Simulation summary

Task: estimate the DFT-r2SCAN result for Pd₃Ca₂As (R-3m) (remark: without LO-TO splitting).
Answer: maximum zone-center phonon frequency (no LO-TO splitting) 234 cm⁻¹

Q: What does DFT-HSE06 give for FeCo2Ga (Fm-3m) (-1.5% uniaxial strain along [111]) (remark: without LO-TO splitting)?
A: The maximum zone-center phonon frequency (no LO-TO splitting) is 261 cm⁻¹.

Task: estimate the DFT-PBEsol result for Al₃AgY₄ (Pmmm) (remark: without LO-TO splitting).
Answer: maximum zone-center phonon frequency (no LO-TO splitting) 271 cm⁻¹

Task: estimate the MACE-MPA-0 (machine-learned potential) result for Pd₈Mn (I4/mmm) (remark: without LO-TO splitting).
Answer: maximum zone-center phonon frequency (no LO-TO splitting) 190 cm⁻¹

Task: estimate the PET-MAD-S 1.6 (machine-learned potential) result for SnCdAg₂SeSTe₂ (Cm) (remark: without LO-TO splitting).
Answer: maximum zone-center phonon frequency (no LO-TO splitting) 286 cm⁻¹

Q: What does r²SCAN+D3(BJ)-ATM give for RhKTe₂ (P-3m1) (remark: without LO-TO splitting)?
A: The maximum zone-center phonon frequency (no LO-TO splitting) is 201 cm⁻¹.

Q: What does DFT-PBEsol give for Ca2InGaN2 (P4mm) (at 6 GPa) (remark: without LO-TO splitting)?
A: The maximum zone-center phonon frequency (no LO-TO splitting) is 719 cm⁻¹.

Task: estimate the DFT-r2SCAN result for Al3NP2 (Imm2) (at 20 GPa) (remark: without LO-TO splitting).
Answer: maximum zone-center phonon frequency (no LO-TO splitting) 785 cm⁻¹

Task: estimate the PET-MAD-S 1.6 (machine-learned potential) result for GaPdCaGe (R3m) (remark: without LO-TO splitting).
Answer: maximum zone-center phonon frequency (no LO-TO splitting) 230 cm⁻¹

Q: What does GFN1-xTB (tight binding) give for SiC (Imm2) (at 2 GPa) (remark: without LO-TO splitting)?
A: The maximum zone-center phonon frequency (no LO-TO splitting) is 843 cm⁻¹.
Experiment gives SiC (3-layer polytype, F-43m) at ambient pressure a highest zone-centre phonon of 795 cm⁻¹ (Raman).

Q: What does DFT-r2SCAN give for EuRhSi (P4/nmm) (remark: without LO-TO splitting)?
A: The maximum zone-center phonon frequency (no LO-TO splitting) is 343 cm⁻¹.

Task: estimate the DFT-PBEsol result for α-CdSO₄ (at 8 GPa) (remark: without LO-TO splitting).
Answer: maximum zone-center phonon frequency (no LO-TO splitting) 1154 cm⁻¹